Formula  Space group  System  Theory  Remark  Volume [Å³ per atom]  experimental value
Ag$_2$AlFeCl$_6$I$_2$  P1  2:2 superlattice  hybrid DFT (HSE06)  -  35.3  -
TaPtSe$_4$  P$\bar{3}$m1  1:1 superlattice  optB88-vdW  -  23.1  -
Al1 Ga1 Re2 Si2  P4mm  1 + 1 superlattice  DFT (r2SCAN)  -  13.5  -
AgIn2  P63/mmc  -  HSE12s  -  22.9  AgIn2 (I4/mcm): volume 22.17 Å³/atom (diffraction)
Fe$_2$CoAl$_2$Ga$_2$  Fmmm  1:1 superlattice  DFT-PBEsol  -  12.9  -
ZrTiGaC  Pm  1 + 1 superlattice  DFT-PBEsol  -  14.9  -
Rh2PtAl4  R-3m  -  hybrid DFT (HSE06)  -  14.7  -
La2C2N4BrCl  Pm  1 + 1 superlattice  SevenNet-0 (machine-learned potential)  -  16.8  -
LaYCd$_6$  P4/nmm  2:2 superlattice  HISS  -  24.0  -
Sc4CuAuZnAl  R3m  1 + 1 superlattice  hybrid DFT (HSE06)  -  18.9  -
In4SeS  R3m  1 + 1 superlattice  hybrid DFT (HSE06)  -  26.7  -
FeAuGa$_2$  Pmma  -  DFT (r2SCAN)  doubtful  15.5  -
ZnSe  -  -  DFT-PBEsol  -  22.4  volume 22.76 Å³/atom (diffraction)
MgHfZrIn  Pmmm  2 + 2 superlattice  DFT (r2SCAN)  -  21.5  -
La$_2$AgAuO$_4$  P2  2:2 superlattice  hybrid DFT (HSE06)  -  18.3  -
Sc$_2$AuCd  P4/mmm  -  SevenNet-l3i5 (machine-learned potential)  -  21.4  -